Na5Au10Ga16 (P63/m): calculated and measured properties

Volume
- calculated, r2SCAN meta-GGA: 18.47 Å³/atom
- expt.: 18.51 Å³/atom (293 K, diffraction)